Simulation summary

* Sr6Mg23Cd (space group Fm-3m), (110) surface: r²SCAN surface energy 0.69 J/m^2
* CoRu2B (110) (space group Pnma): r²SCAN WF 4.94 eV
* hexagonal Li2O2: BSE on r2SCAN linear dichroism at the O 1s absorption edge 17.00 Mb, Bethe-Salpeter exciton binding energy Eb of the first O 1s absorption peak 5.1 eV
* CsTiO(NO3)3 (space group P21): at 0 K, r2SCAN+rVV10 max. clamped EO coefficient rij 66.34 pm/V, largest n³r at constant strain 315.8 pm/V, best-direction ratio of clamped n³r to the dielectric constant along the field 22.98 pm/V
* Mn2Si (space group P6_3/mmc): r²SCAN ρ 6.05 g cm⁻³, energy above the convex hull of competing phases 90 meV atom⁻¹, cohesion energy 3.97 eV per atom, Fermi-level density of states 0.34 per eV per atom [experiment: Mn2Si (phase not stated): density 6.2 g/cm³ (288 K)]
* Mg3AuGa3 (space group C2/m): r²SCAN formation energy -0.28 eV per atom
* Ba2WO5 (space group Cmc21), (110) surface: r²SCAN (remark: may be polar) surface energy 1.51 J/m^2
* Cu2In2TeS3 (space group C2): r²SCAN computed EP at the smallest direct gap 1.45 eV
* cubic double perovskite Sr2AlTaO6, gap: own: r2SCAN, with independent particles maximum principal long-wavelength index of refraction 2.05, E0 (Wemple-DiDomenico model) 8.5 eV
* CuCdBeGaTe4 (space group I-4), temperature: 300: Boltzmann equation in PET-MAD, on a structure that the potential relaxed and DFT didn't ratio of coherences' conductivity κC to total lattice thermal conductivity at room temperature (Boltzmann equation, machine-learned force field) 0.70 %, fractional four-phonon scattering rate Γ4/Γ_tot of heat-carrying phonons at room temperature from the Boltzmann transport equation (BTE) using an ML interatomic potential 13.1 %, phonon mean-free-path at a normalised accumulated thermal conductivity of 0.5 at room temperature (Peierls–Boltzmann equation, ML interatomic potential) 200.9 nm, lattice thermal conductivity along the a axis at room temperature from the Boltzmann transport equation with a machine learning interatomic potential 8.37 W m-1 K-1, lattice thermal conductivity along the b axis at room temperature from the Boltzmann transport equation with a machine-learning potential 8.37 W m-1 K-1, κph ∥ c (300 K, BTE, ML potential) 7.11 W m-1 K-1
* skutterudite LaRu4P12: r²SCAN computed energy band gap 0.00 eV [experiment: band gap 0 eV (filled skutterudite, a metal, no gap)]
* KHf2SbS6 (space group C2/m), temperature: 600, bands: hse06, doping: 21: Boltzmann transport at a constant relaxation time (r2SCAN's bands fitted to HSE06's, with spin-orbit coupling) thermopower at 600 K for hole doping of 10²¹ cm⁻³ within the constant scattering time approximation 108 uV/K, conductivity effective mass m*c at 600 K for a hole concentration of 10²¹ cm⁻³ 1.20 m0, Nv*K* (p = 10²¹ cm⁻³, T = 600 K) 2.1, p-type power factor maximised over carrier concentration at 600 K for a 10 fs scattering time 36.8 μW/(cm K²), p-type PF_max (best axis, 600 K, τ = 10 fs) 56.2 μW/(cm K²), p-type power factor anisotropy at 600 K (best-axis peak over worst-axis value at the same doping) 257.9
* KLi11B2P2(PO4)4 (space group Imm2): r2SCAN with independent particles and HSE06's gap, at long wavelengths independent-particle birefringence Δn in the long-wavelength limit 0.402, index of refraction n(λ → ∞) at the independent-particle level 1.88
* BP (space group P6_3mc): r2SCAN+rVV10 computed Eg (direct) 3.19 eV [experiment: BP (F-43m): smallest direct gap 4.25 eV (film, photo- and electroreflectance)]
* Ca2Pt3O8 (space group R-3m), temperature: 300: r²SCAN κL along c at room temperature (r2SCAN-BTE) 16.06 W m-1 K-1
* Cd3Zn13O16 (space group Pmm2), temperature: 300: r²SCAN κL along c at room temperature (r2SCAN-BTE) 4.49 W m-1 K-1
* Ca2Y3Se4I2 (space group P-3m1): r2SCAN+rVV10 reflectance contrast between polarisations at 555 nm 3 points
* BaOs2Si2 (space group Pnma): r²SCAN G-modulus 39 GPa, Young's modulus (Y) 107 GPa
* SrZn4Ge (10-10) (space group P-6m2): r²SCAN surface energy 0.73 J/m^2
* Ca2SiO3(CN2) (space group P-62m): PBE0 volume per atom 14.0 Å³ per atom
* MnCoGe (space group Pnma): PBEsol bulk modulus B 164 GPa
* K2TlBi (space group Fm-3m): HSE06 (remark: without spin-orbit coupling) computed energy band gap 0.79 eV
* Ga2Se3 (space group P31): HSE06 volume per atom 25.4 Å³ per atom [experiment: Ga2Se3 (Cc): volume 24.56 Å³/atom (diffraction)]
* Na3Li2SrNbNiAs4 (space group P1): r2SCAN+rVV10 ρ 4.16 g cm⁻³, energy above the convex hull of competing phases 38 meV atom⁻¹, cohesion energy 3.45 eV per atom